Simulation summary

Formula; Space group; Case; Theory; Remark; Theoretical bandgap [eV]; observed
Ga2LiNaSe4; C2221, no. 20; -; GGA-PBEsol; -; 1.89; -
Ni2LaP2; I4/mmm, no. 139; -1% [110] uniaxial strain; SCAN; doubtful: it relaxed to a cell whose proportions differ from the given one's by over 8%; 0.00; unstrained Ni2LaP2 (I4/mmm): band gap 0 eV (metallic, no gap)
HfZrO4; P-4m2; +1.5% biaxial strain in the (001) plane, other dimensions held; GW (G0W0 from LDA); -; 5.83; -
Al3GaAs4; Cm, no. 8; -; GLLB-SC; -; 2.33; Ga0.25Al0.75As (alloy, F-43m): band gap 2.0 eV (300 K, indirect, Schottky barrier photoresponse)